* tetragonal Ba₂SrCa (P4/mmm, no. 123), La replacing Sr, 1 in 8: DFT-r2SCAN unit-cell parameter a 6.830 angstrom, c-axis length 4.850 angstrom, average distance from the dopant site to its 8 nearest neighbors 4.076 angstrom, ΔV_atom/V_atom -1.655 %
* tetragonal Na₅Co₂S₄Br (I4mm, no. 107): DFT-PBEsol unit-cell parameter a 8.971 angstrom, c-axis length 6.089 angstrom; vs experiment: a = 9.146, c = 6.256 Å (single crystal, 293 K, single-crystal X-ray diffraction)
* cubic SrSiO₃ (Pm3̄m, no. 221), Rb replacing Sr, 1 in 8: DFT-r2SCAN unit-cell parameter a 3.667 angstrom, average distance from the dopant site to its 12 nearest neighbors 2.646 angstrom, ΔV_atom/V_atom 0.749 %
* tetragonal Y₂BiO₂ (I4/mmm, no. 139), Ru replacing Y, 1 in 10: DFT-r2SCAN unit-cell parameter a 3.853 angstrom, c-axis length 13.66 angstrom, average distance from the dopant site to its 4 nearest neighbors 2.022 angstrom, ΔV_atom/V_atom 0.494 %
* hexagonal Hf₅Ge₃ (P6₃/mcm, no. 193), Mo replacing Ge, 1 in 12: DFT-r2SCAN unit-cell parameter a 7.964 angstrom, c-axis length 5.570 angstrom, average distance from the dopant site to its 11 nearest neighbors 2.882 angstrom, ΔV_atom/V_atom 0.821 %
* Ti₂ZnN MAX phase, H replacing N, 1 in 8: DFT-r2SCAN unit-cell parameter a 2.999 angstrom, c-axis length 13.36 angstrom, average distance from the dopant site to its 6 nearest neighbors 2.136 angstrom, ΔV_atom/V_atom 0.098 %
* orthorhombic In₂AlAs₃ (C222₁, no. 20): DFT-PBEsol unit-cell parameter a 5.945 angstrom, unit cell dimension b 17.80 angstrom, c-axis length 5.942 angstrom, crystal density 5.084 g/cc, nearest-neighbor distance averaged over all atoms 2.519 angstrom, minimum atomic pair distance r_min 2.464 angstrom
* KTaO3 (Pm-3m), Y substituting for Ta, 1 in 7: DFT-r2SCAN unit-cell parameter a 4.063 angstrom, average distance from the dopant site to its 6 nearest neighbors 2.205 angstrom, ΔV_atom/V_atom 5.133 %